In2GaYN4 (I-4) / PBE / average electron effective mass: 0.24 m₀
SnGe3O8 (Immm) / rigid-ion Morse (force field) / mean atomic volume: 10.0 Å³/atom
CdSn3O4 (Cm) / rev-vdW-DF2 / average electron effective mass: 0.35 m₀
copper(I) telluride (Imm2) / LDA / ΔHf: 0.21 eV per atom; vs measured: Cu2Te (phase not stated): formation enthalpy -41.8 kJ/mol (298.15 K)
AlNi2W (Fm-3m), at 4 GPa / EAM (force field) / lowest ω_opt(Γ) (< 0 if imaginary): 193.8 cm⁻¹
Ir6YCeB4 (P6/mmm) / PBEsol / net magnetic moment μ: 0.01 Bohr magnetons per atom
Sc6GaC2Bi (P4/mmm), uniaxial strain ∥ [001]: +3%, transverse dimensions constant / PBEsol / mean NN distance: 2.433 Å / shortest bond length from Sc to its first coordination sphere: 2.241 Å / longest Sc bond length in the first coordination shell: 2.302 Å
rhodium aluminide (R-3m), same cell size and shape as CoAl / PBEsol / single-crystal elastic constant C13: 263.9 GPa / single-crystal elastic constant C33: 595.6 GPa / single-crystal elastic constant C44: 102.9 GPa
B8N6PAs (Pmm2), at 1.5 GPa / PBE+D3(BJ) / longest N bond length in the first coordination shell: 1.597 Å / volume strain εV: -4.151 %
ordered Hf0.5Zr0.5Ge0.5Si0.5O4 (I-4), uniaxially strained by +0.75% along [100] / PBE (remark: doubtful) / harmonic mean of the directional hole effective masses: 1.488 m₀
ordered In0.5Ga0.5Se0.5Te0.5 (Amm2) / PW91 (remark: doubtful: it includes the strain energy of another functional's geometry) / E − E(Fmmm ordering): -2.248 meV/atom
SnZrSe4, 2D form, in-plane strain: +2%, biaxial / PBEsol / density of states within about 0.2 eV of the Fermi energy: 0.205 states/eV per atom / E_strained − E_unstrained: 6.560 meV/atom / mean normal membrane stress (tension positive): 1.308 N/m
NbMo3N4 (P-6m2), +1% biaxial strain in the (0001) plane / PBE / E_strained − E_unstrained: 3.819 meV/atom / avg. in-plane stress (+ = tension): 6.174 GPa
MoPAs (Cm), uniaxially strained by +1.6% along [100] / rSCAN / computed bandgap energy: 0.00 eV
CoPtAl6 (P-6m2) / PET-OMat-S (machine-learned potential) / mean atomic volume: 15.3 Å³/atom
In2PAs (P3m1) / HSE06@PBE / computed minimum direct band gap: 0.748 eV
CoWHf (Fmmm), +1.5% (100) biaxial strain, out-of-plane dimension fixed / PBE / density of states within about 0.2 eV of the Fermi energy: 0.833 states/eV per atom
Sr2AsF (P4/mmm) / LDA (remark: doubtful) / single-crystal elastic constant C44: 21.54 GPa / νH: 0.235 / longitudinal acoustic velocity (polycrystalline average): 4.665 km s⁻¹ / vt (polycrystal): 2.746 km s⁻¹ / Debye temperature from elastic constants: 311.1 K
In3SbP2 (I-4m2), -1% biaxial strain in the (110) plane / PBE / lowest ω_opt(Γ) (< 0 if imaginary): 40.65 cm⁻¹
NbHf2TiO8 (P2), uniaxially strained by -0.75% along [010] / vdW-DF-cx (remark: doubtful: the average over energy may be far from the value at the Fermi level itself, and can even change the other way) / density of states within about 0.4 eV of the Fermi energy: 0.332 states/eV per atom / spin polarization ratio near the Fermi energy: 50.23 %
NbSi4C5 (P3m1) / PET-MAD-S 1.6 (machine-learned potential) (remark: doubtful: the cell is unstable against strain in DFT) / single-crystal elastic constant C44: 85.66 GPa
ordered W0.5Mo0.5N (P-3m1), +2% (11-20) biaxial strain, out-of-plane dimension fixed / PBEsol / mean NN distance: 2.193 Å / shortest bond length from W to its first coordination sphere: 2.190 Å / longest W bond length in the first coordination shell: 2.194 Å
ordered In0.6Al0.4P (R3m) / PET-OMat-S (machine-learned potential) / isotropic shear modulus μ (Hill approximation): 35.74 GPa / modulus of elasticity (Hill average): 91.06 GPa / single-crystal elastic constant C11: 120.1 GPa / single-crystal elastic constant C12: 43.85 GPa / single-crystal elastic constant C13: 35.72 GPa / single-crystal elastic constant C33: 133.5 GPa
ordered Ga0.4Al0.6P0.6As0.4 (R3m), under biaxial strain of +0.75% in the (0001) plane / PBE / εzz (z normal to the (0001) plane): -0.341 %
Hg5S4Se (R3m) / Stillinger-Weber (force field) / isotropic shear modulus μ (Hill approximation): 22.96 GPa / modulus of elasticity (Hill average): 61.60 GPa / single-crystal elastic constant C11: 98.53 GPa / single-crystal elastic constant C12: 49.86 GPa / single-crystal elastic constant C13: 46.09 GPa / single-crystal elastic constant C33: 101.7 GPa
ZnSnMg6Se8 (C2/m) / GLLB-SC / average electron effective mass: 0.33 m₀
wurtzite cadmium telluride (P6_3mc), uniaxially strained by -0.5% along [0001] / bond-order (force field) / mean atomic volume: 34.0 Å³/atom; vs measured: unstrained CdTe (F-43m): volume 34.01 Å³/atom (diffraction)
NiW (P4/mmm), +2.4% shear strain between [100] and [001] / AM05 / computed bandgap energy: 0.00 eV
ordered Sc0.5In0.5N (P4/mmm) / r2SCAN / ΔHf: -1.03 eV per atom
Al3CuCo2W2 (Pmmm) / r2SCAN / mean atomic volume: 13.2 Å³/atom
V4P2O (P-6m2) / PET-OMat-S (machine-learned potential) / mean atomic volume: 14.5 Å³/atom
Cr2BiYO6 (R3), under biaxial strain of +3.6% in the (0001) plane / HSE03 / computed bandgap energy: 2.54 eV